First-principles data

| Compound | Space group | System | Theory | Remark | Result | expt. |
|---|---|---|---|---|---|---|
| gamma-TeO2 | - | -2.4% uniaxial strain along [100] | DFT-r2SCAN | - | E_strain 1.747 meV atom⁻¹; uniaxial tensile stress (negative in compression) -1.478 GPa | - |
| InGa2N3 | I-4m2 | +1.5% uniaxial strain along [001] | DFT-r2SCAN | - | average strain perpendicular to the loading direction -0.548 % | - |
| In2GaAlAs3P | Cm, #8 | - | DFT-HSE06 | - | computed bandgap 1.3 eV | - |
| Cs2Na3LiSbAs | Pm, #6 | - | PBEsol+D3 | - | computed bandgap 0.5 eV | - |
| Pb2Ge2STe3 | R3m, #160 | +1.2% biaxial strain in the (0001) plane | DFT-HSE06 | - | a-axis lattice constant 4.332 Å; unit cell dimension c 43.69 Å; mass density 6.836 g/cc; mean nearest-neighbour distance 2.919 Å; minimum distance from S to its nearest neighbors 2.837 Å; first-shell S bond distance (max.) 3.066 Å | - |
| Mo2C | P-3m1 | on the lattice of Ta2C | DFT-r2SCAN | - | phonon contribution to the basal-plane electrical resistivity at room temperature 23.61 micro-ohm cm; c-axis resistivity due to electron-phonon scattering at room temperature 15.86 micro-ohm cm; λep 0.623; electronic mean free path ℓ at room temperature 4.127 nm | unstrained Mo2C (Pbcn): electron–phonon coupling constant = 0.51 (polycrystal, by McMillan's formula, inverted McMillan formula); unstrained Mo2C (hexagonal, P63/mmc): resistivity = 71 μΩ cm, resistivity = 41 μΩ cm (single crystal, along c, approximate, annealed at 2200 C for 4 h) |
| MgVGe | P4/nmm | at 2 GPa | r2SCAN+SOC | - | computed bandgap 0.0 eV | - |
| Zr2TiAg | P42/mmc, #131 | - | DFT-r2SCAN | - | DOS near EF (about ±0.2 eV) 1.236 states/eV per atom | - |
| Cs2AuBr | Fm-3m, #225 | - | PBEsol+SOC | doubtful | hole effective mass (harmonic mean over directions) 1.349 m_0 | - |
| TiMoSSe3 | P3m1 | -0.8% biaxial strain in the (0001) plane | DFT (LDA) | - | V/N 19 Å³/atom | - |
| ZnZrF6 | R-3 | -0.8% uniaxial strain along [0001] | DFT-HSE06 | - | computed Eg^dir 8.769 eV | - |
| TlLiZn3O4 | Cm | - | DFT-PBEsol | - | formation enthalpy -1.3 eV atom⁻¹ | - |
| Al2S3 | R-3c, #167 | at 4 GPa | PET-MAD-S 1.6 (machine-learned potential) | - | lowest optical phonon frequency at Γ (imaginary shown as negative) 179.8 cm-1 | - |
| CoS | F-43m, #216 | - | OFR2 | - | V/N 15 Å³/atom | CoS (P63/mmc): volume = 12.66 Å³/atom (diffraction) |
| Rb3TaSe2Po2 | Fmm2 | - | r2SCAN+D3(BJ)-ATM | - | formation enthalpy -1.0 eV atom⁻¹ | - |
| Tl2CdSnTe4 | I-42m, #121 | - | DFT-PBEsol | - | formation enthalpy -0.1 eV atom⁻¹ | - |
| CsLiCdS2 | I-4m2, #119 | - | DFT-HSE06 | - | computed Eg^dir 3.204 eV | - |
| orthorhombic SiS2 | Ibam | -0.5% uniaxial strain along [100] | rev-vdW-DF2 | without LO-TO splitting | ω_max(Γ) 600 cm-1 | unstrained SiS2 (bulk chain structure of edge-sharing tetrahedra, Ibam): highest zone-centre phonon = 630 cm⁻¹ (Raman) |
| In5GaS8 | I-4, #82 | -1% uniaxial strain along [110] | DFT-HSE06 | - | DOS near EF (about ±0.4 eV) 0.225 states/eV per atom; E_strain 0.549 meV atom⁻¹; uniaxial tensile stress (negative in compression) -0.724 GPa | - |
| Ag2HgGeSe3Te | Cm, #8 | at 2 GPa | PET-OMAD-S+D3(BJ) (machine-learned potential) | without LO-TO splitting | ω_max(Γ) 296 cm-1 | - |
| Ti3N | P6322, #182 | - | WC | - | V/N 14 Å³/atom | - |
| LiGeNO | Pmmn | - | DFT-r2SCAN | - | mass density 5.255 g/cc; mean nearest-neighbour distance 1.975 Å; a-axis lattice constant 2.874 Å; lattice parameter b 4.019 Å; unit cell dimension c 5.996 Å; mean distance d_avg of the 6 nearest atoms from the Ge site 1.982 Å | - |
| Na2ThP2 | P-3m1, #164 | +3% uniaxial strain along [0001] | r2SCAN+SOC | - | V/N 25 Å³/atom | - |
| TiCu2Al3 | Pm | - | optPBE-vdW | - | formation enthalpy -0.2 eV atom⁻¹ | - |
| YSeCl | Pmmn, #59 | - | optPBE-vdW | - | highest zone-center phonon frequency of the computed cell 252.8 cm-1 | - |
| BaCdBO3F | P-6, #174 | - | MS1 | - | V/N 15 Å³/atom | - |
| Ba2CdH6 | Fm-3m, #225 | - | DFT-HSE06 | - | computed Eg^dir 2.519 eV | - |
| Al2AsSb | P-4m2, #115 | -1.2% biaxial strain in the (001) plane | DFT-r2SCAN | - | V/N 26 Å³/atom | - |
| Hf2RuAu | Fm-3m, #225 | - | optB88-vdW | - | formation enthalpy -0.6 eV atom⁻¹ | - |
| GaAlPSb | Pmm2, #25 | - | BLYP | doubtful: the gap is so narrow that the bands may be inverted | CBM effective mass 0.14 m_0 | - |
| Zr2AuAg | Cmmm, #65 | - | MS-PBEl | - | DOS near EF (about ±0.2 eV) 1.026 states/eV per atom; average Fermi velocity 5.049 10⁵ m/s | - |
| GaAlPN | P-4m2, #115 | - | DFT-r2SCAN | - | V/N 15 Å³/atom | - |